DFT results

[PET-OMAD-S (machine-learned potential)] chalcopyrite AgInSe₂ (space group I4̄2d), +0.5% biaxial strain in the (110) plane: strain-induced change in total energy = 0.314 meV per atom, average of the two in-plane principal stresses (tension taken as positive) = 0.367 GPa
[DFT-LDA] TiMnAu6 (space group C2/m): net magnetization = 0.54 μB/atom
[DFT (r2SCAN)] double perovskite Ba₂CoWO₆: cell length a = 8.089 Å, density = 7.697 g/cm³, average nearest-neighbour interatomic distance = 2.140 Å [experiment: a = 8.106 Å (cubic double perovskite, rock-salt ordered, 300 K, neutron powder diffraction)]
[hybrid DFT (HSE06)] calcium zinc oxide (Ca₄ZnO₅) (space group I4), +1% biaxial strain in the (001) plane: cell length a = 7.481 Å, lattice constant c = 4.757 Å, density = 3.813 g/cm³, average nearest-neighbour interatomic distance = 2.265 Å, shortest bond length from Zn to its first coordination sphere = 2.067 Å, longest Zn bond length in the first coordination shell = 2.281 Å